| formula | symmetry | case | experimental value | functional | result |
|---|---|---|---|---|---|
| Ca3Ag5 | P-62m | - | - | r²SCAN | bulk modulus 49 GPa |
| telluronevskite (Bi3TeSe2) | - | (0001) slab | - | r²SCAN | work function 4.45 eV |
| Al4SiO8 | C2/m | - | - | r²SCAN | electronic permittivity by r2SCAN 2.91 |
| Pb2ZrTiO6 | P4mm | - | PbZr0.5Ti0.5O3 (alloy): shear modulus 30 GPa (ceramic, sample possibly porous) | r2SCAN+rVV10 | shear modulus 53 GPa; Young's modulus 139 GPa |
| ordered In0.75Ga0.25P | I-42m | - | In0.75Ga0.25P (P63mc): band gap 1.6 eV (nanostructure, 10 K, photoluminescence assigned to band-to-band emission) | r²SCAN | calculated least direct gap 1.25 eV |
| AgAlTe2 | I-42d | (211) slab | - | r2SCAN+rVV10 | surface energy 0.54 J/m² |
| V8N | C2/m | (31-1) slab | - | r²SCAN | surface energy 2.90 J/m² |
| CsAlO2 | Fd-3m | - | - | HSE06 | calculated least direct gap 6.15 eV |